{"formula": "MoP", "sg": "P63/mmc", "case": "started as NiAs type", "experimental value": "MoP (P-6m2): band gap = 0 eV (a metal, no gap)", "xc": "LDA (VWN)", "calculated band gap [eV]": 0.00}